(110) intermetallic HfPdCu surface (space group I4mm), film thickness 7.1 Å
functional: BLYP
average DOS within approximately ±0.2 eV of the Fermi level: 0.657 states/eV per atom

(010) Pb6Se5Te surface (space group C2/m), film thickness 19.6 Å
functional: LDA
calculated bandgap energy: 0.3 eV

IrPtGe2 (space group P21/m), (010) surface, 7.4 Å film
functional: r2SCAN+SOC
E_vac − E_F: 4.8 eV

intermetallic Pd5Pt7Al4 (space group Amm2)
functional: WC
average DOS within approximately ±0.4 eV of the Fermi level: 0.573 states/eV per atom

tantalum ruthenium germanide (TaRuGe) (space group P-6m2), (11-20) slab, film thickness 10.6 Å
functional: r2SCAN+rVV10
average DOS within approximately ±0.2 eV of the Fermi level: 0.777 states/eV per atom

In3Ga2P4As (space group Cm), neutral P vacancy (site 2 of 4), 30-atom cell, from the pure elements
functional: PET-MAD-S 1.6+D3(BJ) (machine-learned potential)
formation energy: 2.7 eV

Ti4AuC2As (space group P-6m2), (11-20) surface, 7.7 Å film
functional: PBEsol
surface energy: 2.2 J/m2

zirconium nickel gallium antimonide (Zr2Ni2GaSb) (space group I-42d), (110) slab, film thickness 10.5 Å
functional: MACE-MPA-0 (machine-learned potential)
surface energy: 1.5 J/m2

rubidium magnesium mercury arsenide (RbMg2Hg2As3) (space group Pmmm)
functional: HSE06
calculated bandgap energy: 0.5 eV

(100) UBN surface (space group Cmcm), film thickness 3.5 Å
functional: PBEsol
surface energy: 2.8 J/m2

vacancy-ordered double perovskite rubidium hexachlorostannate
functional: OFR2
V/N: 28 A^3/atom
measured: volume 28.94 Å³/atom (diffraction)

titanium ruthenium tin germanide (Ti4Ru8SnGe3) (space group Pm-3m)
functional: r2SCAN
V/N: 14 A^3/atom

beta-potassium silanide, neutral interstitial H (H_i), periodic cell with 40 atoms
functional: PBEsol
total spin magnetic moment of the cell: 1 Bohr magnetons
maximum local spin moment: 0.093 Bohr magnetons

(11-20) intermetallic RuCo3Ni3 surface (space group R3m), film thickness 6.3 Å
functional: SevenNet-0 (machine-learned potential)
surface energy: 2.3 J/m2

titanium platinum silicide (TiPtSi) (space group P6_3mc), neutral vacant Si site (Va_Si), periodic cell with 36 atoms
functional: r2SCAN
average DOS within approximately ±0.4 eV of the Fermi level: 0.426 states/eV per atom

magnesium indium tin oxide (MgIn2SnO6) (space group R3)
functional: HSE06
calculated largest gap near E_F: 3.418 eV
calculated E_LUMO − E_HOMO: 3.418 eV

intermetallic ZrTiSn (space group I4/mmm)
functional: r2SCAN
remark: doubtful
magnetic moment per atom: 0.4 μ_B/atom

yttrium chromium copper oxide (YCr4Cu3O12) (space group Im-3), Mn replacing Cr (Mn_Cr), substitution level 1/8
functional: r2SCAN
remark: doubtful
average DOS within approximately ±0.4 eV of the Fermi level: 0.423 states/eV per atom
DOS spin polarization near E_F: 22.79 %
total spin magnetic moment of the cell: 14.76 Bohr magnetons
maximum local spin moment: 2.593 Bohr magnetons

intermetallic CoNiCu2 (space group P-6m2)
functional: HSE06
remark: doubtful
enthalpy of formation: 0.0 eV atom⁻¹

Hf2Sn2S5Se3 (space group P3m1), Al substituting for Sn (next to 3 S and 3 Se), 1 in 6
functional: r2SCAN+D3(BJ)
energy of substitution: -0.6 eV

(001) intermetallic CaPd2Sn surface (space group Pmmn), film thickness 10.6 Å
functional: r2SCAN
average nearest-neighbor distance: 2.759 Å
distance between the top and bottom atomic planes of the slab: 8.618 Å
smallest interatomic separation: 2.711 Å

scandium chromium telluride (ScCr2Te4) (space group C2/m), (001) slab, film thickness 6.1 Å
functional: PBEsol+DMFT
largest local d moment surviving at long times in the paramagnet: 1.807 Bohr magnetons
largest equal-time local magnetic moment of any d shell: 2.640 Bohr magnetons

intermetallic AuIn3, (100) surface slab, approximately 10 Å thick
functional: PBEsol
average DOS within approximately ±0.2 eV of the Fermi level: 0.425 states/eV per atom

Mg2HfGeO6 (space group R3)
functional: SCAN
electron effective mass: 0.49 m₀

zinc metasilicate ilmenite, Mg replacing Si (Mg_Si), substitution level 1/14
functional: r2SCAN+D3(BJ)
calculated largest gap near E_F: 4.530 eV
calculated E_LUMO − E_HOMO: 0.000 eV

ZnGaAsS (space group R3m), (11-20) surface, 5.9 Å film
functional: PBEsol
surface energy: 0.6 J/m2

(10-10) intermetallic URuGa surface (space group P-62m), film thickness 11.6 Å
functional: r2SCAN
remark: doubtful
E_vac − E_F: 3.2 eV

Ag3In (space group I4/mmm), (100) surface, 6.2 Å film
functional: LDA
remark: doubtful: it includes the strain energy of another functional's geometry
surface energy: 1.2 J/m2

8H-zinc sulfide, Bi replacing S (Bi_S) (site 1 of 4), substitution level 1/32
functional: HSE06
remark: doubtful
calculated largest gap near E_F: 1.419 eV
total spin magnetic moment of the cell: 0.000 Bohr magnetons
maximum local spin moment: 0.000 Bohr magnetons
measured: undoped ZnS (8H, P63mc): band gap 3.83 eV

(100) HgZn2S2Te surface (space group Imm2), film thickness 4.0 Å
functional: r2SCAN
CBM depth below vacuum: 3.5 eV

barium iridium oxide (Ba2IrO3) (space group Immm), (100) slab, film thickness 7.7 Å
functional: r2SCAN+rVV10
surface energy: 1.4 J/m2

Pd3Se (space group Cmcm), (110) surface, 9.1 Å film
functional: r2SCAN+SOC
remark: doubtful: it includes the strain energy of another functional's geometry
surface energy: 1.1 J/m2